We ran PBE+U on F8Mn2Sc (space group I-42m) and found that its lattice constant a is 4.938 Å and its lattice constant c is 10.82 Å.
When Na2Sb2Ni2O7 (space group C2/m) is calculated with PBE+U, the lattice constant a is 10.28 Å, the lattice constant b is 5.667 Å, the lattice constant c is 8.093 Å and the β of the conventional cell is 99.80 °.
When Ta2MoHg (space group Fm-3m) (at 4 GPa) is calculated with PBEsol, the lattice constant a is 6.501 Å, the density is 15.92 g/cm³, the mean distance to the nearest neighbour is 2.815 Å, the shortest distance from Ta to its first shell of neighbours is 2.815 Å, the longest distance from Ta to its first shell of neighbours is 2.815 Å and the change in volume is -1.797 %.
We ran PBE on LuBiAl2O6 (space group R3) (-2.4% biaxial strain in the (0001) plane) and found that its lattice constant a is 5.213 Å, its lattice constant c is 13.40 Å, its density is 8.433 g/cm³, its mean distance to the nearest neighbour is 1.959 Å, its shortest distance from Al to its first shell of neighbours is 1.864 Å and its longest distance from Al to its first shell of neighbours is 1.955 Å.
When FeNi6Pt (space group P4/mmm) ((001) in-plane biaxial strain of -4.5%) is calculated with PBEsol, the lattice constant a is 3.391 Å, the lattice constant c is 7.427 Å, the density is 11.72 g/cm³, the mean distance to the nearest neighbour is 2.398 Å, the shortest distance from Ni to its first shell of neighbours is 2.398 Å and the longest distance from Ni to its first shell of neighbours is 2.573 Å.
When GaInPSb (space group Pmm2) ((001) in-plane biaxial strain of -1.6%) is calculated with PBE, the lattice constant a is 4.187 Å, the lattice constant b is 4.251 Å, the lattice constant c is 6.207 Å, the density is 5.070 g/cm³, the mean distance to the nearest neighbour is 2.542 Å and the shortest distance from Sb to its first shell of neighbours is 2.644 Å.
When ordered Ge0.5Si2.5N4 (space group Pm) (+2% uniaxial deformation along [010]) is calculated with r2SCAN, the lattice constant a is 7.630 Å, the lattice constant b is 2.994 Å, the lattice constant c is 7.655 Å, the density is 3.557 g/cm³, the mean distance to the nearest neighbour is 1.739 Å and the shortest distance from N to its first shell of neighbours is 1.713 Å.
When Al2O6PbSr (space group P4/mmm) is calculated with r2SCAN, the lattice constant a is 3.788 Å, the lattice constant c is 7.479 Å, the density is 6.882 g/cm³, the mean distance to the nearest neighbour is 2.034 Å, the shortest distance from Pb to its first shell of neighbours is 2.609 Å and the longest distance from Pb to its first shell of neighbours is 2.679 Å.
When BaCu9NiP4 (space group C2/m) is calculated with PBE, the lattice constant a is 23.54 Å, the lattice constant b is 3.843 Å, the lattice constant c is 9.568 Å and the β of the conventional cell is 95.00 °.
When Hf2ZrTiO8 (space group Pmm2) (at 3 GPa) is calculated with PBEsol, the lattice constant a is 3.509 Å, the lattice constant b is 7.030 Å, the lattice constant c is 5.119 Å, the density is 8.206 g/cm³, the mean distance to the nearest neighbour is 1.996 Å and the shortest distance from O to its first shell of neighbours is 1.926 Å.
We ran PBEsol on Ba2S6TaY (space group Fm-3m) (at 4 GPa) and found that its lattice constant a is 9.854 Å, its density is 5.116 g/cm³, its mean distance to the nearest neighbour is 2.615 Å and its mean distance from the Y site to its 6 nearest neighbours is 2.552 Å.
When MoSe2Te2W (space group P-6m2) (+1.5% uniaxial deformation along [1-100]) is calculated with rVV10, the lattice constant a is 3.504 Å, the lattice constant c is 13.70 Å, the density is 7.971 g/cm³, the mean distance to the nearest neighbour is 2.671 Å, the shortest distance from W to its first shell of neighbours is 2.599 Å and the longest distance from W to its first shell of neighbours is 2.613 Å.
When Mg3VRhO6 (space group R-3c) is calculated with PBE+U, the lattice constant a is 9.282 Å and the lattice constant c is 10.28 Å.
We ran PBE+D3(BJ) on AgGaOSe (space group Pmm2) (at 2 GPa) and found that its lattice constant a is 2.829 Å, its lattice constant b is 3.844 Å, its lattice constant c is 6.481 Å, its density is 6.422 g/cm³ and its mean distance to the nearest neighbour is 2.130 Å.
When TiPtTe4 (space group P2/m) (at 6 GPa) is calculated with PBE+D3(BJ), the lattice constant a is 5.665 Å, the lattice constant b is 3.825 Å, the lattice constant c is 6.432 Å, the density is 8.979 g/cm³, the mean distance to the nearest neighbour is 2.686 Å and the shortest distance from Te to its first shell of neighbours is 2.661 Å.
We ran PBE on AlGa2InP4 (space group Pm) and found that its lattice constant a is 6.516 Å, its lattice constant b is 3.959 Å, its lattice constant c is 6.870 Å, its density is 3.796 g/cm³, its mean distance to the nearest neighbour is 2.401 Å and its β of the conventional cell is 90.07 °.
We ran PBEsol on cubic perovskite AgO3Ta and found that its lattice constant a is 3.958 Å, its density is 9.023 g/cm³, its mean distance to the nearest neighbour is 2.143 Å, its shortest distance from O to its first shell of neighbours is 1.979 Å and its longest distance from O to its first shell of neighbours is 1.979 Å. In the lab, AgO3Ta (perovskite type) shows a density of 9.244 g/cm³ (X-ray cell volume).
We ran r2SCAN on face-centered cubic Pt and found that its lattice constant a is 3.943 Å, its density is 21.13 g/cm³, its mean distance to the nearest neighbour is 2.788 Å, its shortest distance from Pt to its first shell of neighbours is 2.788 Å and its longest distance from Pt to its first shell of neighbours is 2.788 Å. In the lab, Pt (Fm-3m) shows a = 3.92 Å (fcc) and a density of 21450 kg/m³ (cubic, 293 K).
We ran PBE on AgMgP (space group P-62m) and found that its lattice constant a is 6.842 Å, its lattice constant c is 3.943 Å, its density is 5.085 g/cm³ and its mean distance to the nearest neighbour is 2.637 Å.
When Re (space group P6_3/mmc) is calculated with PBE, the lattice constant a is 2.775 Å, the lattice constant c is 8.952 Å, the density is 20.71 g/cm³, the mean distance to the nearest neighbour is 2.752 Å, the shortest distance from Re to its first shell of neighbours is 2.752 Å and the longest distance from Re to its first shell of neighbours is 2.775 Å. In experiments on Re (hexagonal close-packed, P63/mmc), the density is 21.04 g/cm³.
We ran PBE+D3(BJ) on AsClFeZn (space group Cm) ((001) in-plane biaxial strain of -2.4%) and found that its lattice constant a is 14.72 Å, its lattice constant b is 3.938 Å, its lattice constant c is 6.737 Å, its density is 4.424 g/cm³, its mean distance to the nearest neighbour is 2.361 Å and its shortest distance from Cl to its first shell of neighbours is 2.395 Å.
We ran rev-vdW-DF2 on AlBNP (space group P3m1) and found that its lattice constant a is 3.058 Å, its lattice constant c is 12.10 Å, its density is 2.805 g/cm³ and its mean distance to the nearest neighbour is 1.914 Å.
We ran PBE on Cd8SSe4Te3 (space group P3m1) and found that its lattice constant a is 4.473 Å, its lattice constant c is 29.25 Å, its density is 5.342 g/cm³, its mean distance to the nearest neighbour is 2.707 Å, its shortest distance from Cd to its first shell of neighbours is 2.569 Å and its longest distance from Cd to its first shell of neighbours is 2.868 Å.
We ran PBE on Au2Ni3Sn2 (space group C2/m) (+0.75% uniaxial deformation along [001]) and found that its lattice constant a is 11.97 Å, its lattice constant b is 4.050 Å, its lattice constant c is 5.322 Å, its density is 10.95 g/cm³, its mean distance to the nearest neighbour is 2.595 Å and its shortest distance from Ni to its first shell of neighbours is 2.583 Å.
When Cd4Cr2O7 (space group P6_3/mmc) is calculated with PBE+U, the lattice constant a is 3.433 Å and the lattice constant c is 36.59 Å.
When HfMoN2 (space group P-6m2) is calculated with PBEsol, the lattice constant a is 2.927 Å, the lattice constant c is 5.769 Å, the density is 11.73 g/cm³, the mean distance to the nearest neighbour is 2.189 Å, the shortest distance from N to its first shell of neighbours is 2.155 Å and the longest distance from N to its first shell of neighbours is 2.291 Å.
When ordered Zr0.5Ti0.5O2 (space group P-4m2) (at 10 GPa) is calculated with r2SCAN, the lattice constant a is 3.455 Å, the lattice constant c is 5.065 Å, the density is 5.578 g/cm³, the mean distance to the nearest neighbour is 1.981 Å, the shortest distance from Zr to its first shell of neighbours is 2.010 Å and the longest distance from Zr to its first shell of neighbours is 2.010 Å. In experiments on Zr0.5Ti0.5O2 (orthorhombic, Pbcn) at ambient pressure, the density is 5.15 g/cm³ (theoretical density from unit cell).
When In3AlO6 (space group R3) (+0.8% biaxial strain in the (0001) plane) is calculated with PBE, the lattice constant a is 5.435 Å, the lattice constant c is 14.17 Å, the density is 6.426 g/cm³, the mean distance to the nearest neighbour is 2.025 Å, the shortest distance from O to its first shell of neighbours is 1.943 Å and the longest distance from O to its first shell of neighbours is 2.317 Å.
When AlInN4Sc2 (space group C2/m) is calculated with PBE, the lattice constant a is 10.34 Å, the lattice constant b is 3.177 Å, the lattice constant c is 5.521 Å, the density is 5.362 g/cm³, the mean distance to the nearest neighbour is 2.175 Å and the β of the conventional cell is 100.6 °.
We ran PBEsol on Al2GaN3 (space group Cm) and found that its lattice constant a is 11.48 Å, its lattice constant b is 3.136 Å, its lattice constant c is 7.419 Å, its density is 4.261 g/cm³, its mean distance to the nearest neighbour is 1.899 Å and its β of the conventional cell is 104.8 °.
When chalcopyrite CuGaS2 (initially I-42d) is calculated with PBE, the lattice constant a is 5.373 Å, the lattice constant c is 10.64 Å, the density is 4.270 g/cm³, the mean distance to the nearest neighbour is 2.316 Å and the shortest distance from Cu to another atom is 2.314 Å. As measured, it has a = 5.36 Å (298 K) and a density of 4.45 g/cm³ (single crystal).
When CoFe5Mn (space group Cm) ((100) in-plane biaxial strain of +1%) is calculated with PBE, the lattice constant a is 8.462 Å, the lattice constant b is 4.047 Å, the lattice constant c is 4.760 Å, the density is 8.047 g/cm³, the mean distance to the nearest neighbour is 2.438 Å and the shortest distance from Co to its first shell of neighbours is 2.429 Å.